Computed values

formula & space group & functional & computed band gap E$_{g}$ [eV] & measured \\
\hline
YAgSe$_{2}$ & Pnma & HSE06 & 2.75 & - \\
Mg2PoTe & I-42d & evGW0 & 3.14 & - \\
TiP$_{2}$O$_{7}$ & P2$_{1}$ & HSE06 & 4.73 & - \\
Sr$_{3}$Ga$_{2}$O$_{5}$I$_{2}$ & I4/mmm & HSE06 & 2.37 & - \\
Ca$_{2}$Pd$_{2}$H & I4/mmm & r2SCAN & 0.00 & - \\
PaSiTe & Pmma & r2SCAN & 0.00 & - \\
Ba2YNbO6 & Fm-3m & r2SCAN & 3.53 & band gap = 3.8 eV (powder, diffuse reflectance) \\
K2Al2Si3O10 & Fdd2 & HSE06 & 6.52 & - \\
K$_{2}$CuNbSe$_{4}$ & Fddd & HSE06 & 1.88 & - \\
Cd$_{2}$ZnS$_{3}$ & Cmc2$_{1}$ & HSE06 & 2.54 & - \\
ScIrSb & Pnma & r2SCAN & 0.00 & - \\
LaPt$_{2}$Si$_{2}$ & P4/nmm & r2SCAN & 0.00 & band gap = 0 eV (CaBe2Ge2 type, a metal, no gap) \\